Calculated properties

We ran TM on the (1 1 0) face of PdAl4Si [I41/amd] (10.5 Å film) and found that its work function φ is 4.40 eV.
We ran DFT (PBEsol) on the (110) surface of La5Ag3 [P4/mmm] (8.0 Å film) and found that its work function φ is 2.90 eV.
We ran HSE06+D3(BJ) on a two-dimensional crystal of Hf2TaS4Se2 [C2/m] (2 layers) and found that its work function φ is 5.17 eV.
When the (100) surface of WTiO4 [P21212] (11.6 Å film) is calculated with r2SCAN meta-GGA, the work function φ is 5.33 eV.
When the (1 0 1) face of La5In3 [I4/mcm] (13.8 Å film) is calculated with r2SCAN meta-GGA, the work function φ is 3.17 eV.
We ran HISS on the (1 0 0) face of CaPdAuGa2 [P4/nmm] (8.4 Å film) and found that its work function φ is 3.88 eV.
When the (11-20) face of TiAuAl [P-6m2] (6.5 Å film) is calculated with r2SCAN meta-GGA, the work function φ is 4.54 eV.
We ran r2SCAN+rVV10+SOC on the (1 1 0) face of HfPd2Cu [P4/mmm] (9.4 Å film) and found that its work function φ is 4.46 eV.
We ran HSEsol on the (110) surface of MnCoPtGa [F-43m] (4.2 Å film) and found that its work function φ is 4.50 eV.
We ran r2SCAN meta-GGA on the (0 1 0) face of WIrRh [P21/m] (4.3 Å film) and found that its work function φ is 5.01 eV.
When the (10-10) surface of In2PSb [P-3m1] (6.9 Å film) is calculated with DFT (PBEsol), the work function φ is 4.10 eV.
We ran DFT-LDA on the (10-10) surface of CaAg2Ga [R-3m] (5.2 Å film) and found that its work function φ is 3.46 eV.
When the (1 0 0) face of BaRh2Zn2 [I4/mmm] (4.5 Å film) is calculated with r2SCAN+SOC, the work function φ is 3.41 eV.
When the (1 1 0) face of LaYAgCu [F-43m] (7.6 Å film) is calculated with r2SCAN meta-GGA, the work function φ is 3.03 eV.
We ran HISS+SOC on the (100) surface of SrZnBiSb [I4/mmm] (11.2 Å film) and found that its work function φ is 3.81 eV.
When the (1 1 0) face of FeRhPd [P4/nmm] (3.8 Å film) is calculated with BLYP, the work function φ is 4.30 eV.
We ran r2SCAN meta-GGA on the (1 0 0) face of CaCo2Sn2 [I4/mmm] (6.3 Å film) and found that its work function φ is 3.78 eV.
When Cl replacing S (site 2 of 2) in a sheet of NiCuS4 (1 in 24) is calculated with HSE06 hybrid DFT, the work function φ is 5.43 eV.
When a two-dimensional crystal of 1T-palladium diselenide (3 layers) is calculated with r2SCAN+D3(BJ), the work function φ is 5.28 eV. Measurements on PdSe2 (puckered pentagonal layered, Pbca) find a work function of 4.88 eV (film, 20 layers, Kelvin probe force microscopy).
We ran HSEsol on the (1 1 0) face of Sc5Ag4In [P4/mmm] (7.2 Å film) and found that its work function φ is 3.69 eV.
When a two-dimensional crystal of WSeTe [C2/m] (1 layer) is calculated with HLE17, the work function φ is 5.83 eV.
We ran DFT (PBEsol) on the (100) surface of Pd4Si [P4/nbm] (11.0 Å film) and found that its work function φ is 4.50 eV.
We ran r2SCAN+SOC on the (110) surface of LaScGa2 [Fm-3m] (12.5 Å film) and found that its work function φ is 3.52 eV.
When the (100) surface of TiNi3 [I4/mmm] (3.5 Å film) is calculated with r2SCAN meta-GGA, the work function φ is 4.24 eV.
When a slab model of the (11-20) surface of Ta2Nb2C3 (about 8 Å thick (on the ordered crystal's own axes), with Ti for the outermost Ta) is calculated with r2SCAN meta-GGA, the work function φ is 3.32 eV.
We ran SOGGA on the (10-10) face of Mg3La3Ir2Au [P-62m] (6.5 Å film) and found that its work function φ is 2.69 eV.
When the (11-20) face of NiAs-type aluminum monophosphide [P63/mmc] (10.7 Å film) is calculated with DFT-LDA (remark: doubtful), the work function φ is 5.64 eV.
When the (1 0 0) face of Au3SnSb2 [I4/mmm] (6.0 Å film) is calculated with HISS, the work function φ is 4.68 eV.
When the (1 0 0) face of Pt2Pd3Zn2 [C2/m] (8.7 Å film) is calculated with DFT (PBEsol), the work function φ is 4.85 eV.
When the (1 0 0) face of CaNi2O5 [Pmmn] (8.9 Å film) is calculated with DFT (PBEsol) (remark: doubtful: the cells may be in different spin or electronic states, so their differences needn't come from the stated change), the work function φ is 4.29 eV.
When the (100) surface of NiS2 [Pnnm] (9.0 Å film) is calculated with SOGGA, the work function φ is 5.06 eV.
When the (1 0 0) face of PbTe3 [P4/nmm] (8.9 Å film) is calculated with r2SCAN meta-GGA, the work function φ is 4.54 eV.